We ran DFT (r2SCAN) on Pb2STe (P4/mmm) and found that its a-axis lattice constant is 4.447 Å, its unit-cell parameter c is 6.293 Å, its crystallographic density D_x is 7.660 g/cm^3, its avg. NN distance r_NN is 3.144 Å and its average distance d_avg from S to the 6 nearest atoms is 3.145 Å.
We ran DFT (PBEsol) on As substituting for Ge (3-fold site) in SnSi2CGe2 (P3m1) (under -2% of biaxial strain in the (0001) plane (on the ordered crystal's own axes), 1 in 8) and found that its a-axis lattice constant is 3.716 Å, its unit-cell parameter c is 9.423 Å, its mean distance between the dopant and its 3 nearest neighbours is 2.368 Å and its volume change per atom is 0.194 %.
When Se substituting for P (site 1 of 2) in Cd2Sn2AsP3 (C2) (8.33% Se) is calculated with DFT (r2SCAN), the a-axis lattice constant is 13.21 Å, the length of lattice vector b is 6.012 Å, the unit-cell parameter c is 6.004 Å, the mean distance between the dopant and its 4 nearest neighbours is 2.726 Å and the volume change per atom is 1.635 %.
When Nb replacing Ti in TiO2-II (25% Nb doping) is calculated with DFT (PBE), the a-axis lattice constant is 4.645 Å, the length of lattice vector b is 5.613 Å, the unit-cell parameter c is 5.010 Å, the mean distance between the dopant and its 6 nearest neighbours is 2.015 Å and the volume change per atom is 3.678 %.
We ran DFT (PBEsol) on P replacing Si (site 2 of 5) in SiC (P3m1) (1-in-20 replacement) and found that its a-axis lattice constant is 3.078 Å, its unit-cell parameter c is 12.56 Å, its mean distance between the dopant and its 4 nearest neighbours is 1.835 Å and its volume change per atom is -0.486 %.
When Pb replacing In in wurtzite InN (P6_3mc) (25% Pb doping) is calculated with DFT (PBE), the a-axis lattice constant is 3.632 Å, the unit-cell parameter c is 5.960 Å, the mean distance between the dopant and its 4 nearest neighbours is 2.313 Å and the volume change per atom is 5.968 %.
When Fe replacing Ti (site 2 of 2) in BaSrTi2O6 (barium strontium titanium oxide) (R3m) (1-in-8 replacement) is calculated with DFT (PBEsol), the a-axis lattice constant is 5.552 Å, the unit-cell parameter c is 13.61 Å, the mean distance between the dopant and its 6 nearest neighbours is 1.949 Å and the volume change per atom is -1.131 %.
As measured, W2C (Pbcn) has a = 4.719, b = 6.017, c = 5.181 Å (single crystal, single-crystal X-ray diffraction, on the paper's own axes). We ran DFT (PBE) on orthorhombic W2C and found that its a-axis lattice constant is 4.750 Å, its length of lattice vector b is 6.102 Å and its unit-cell parameter c is 5.231 Å.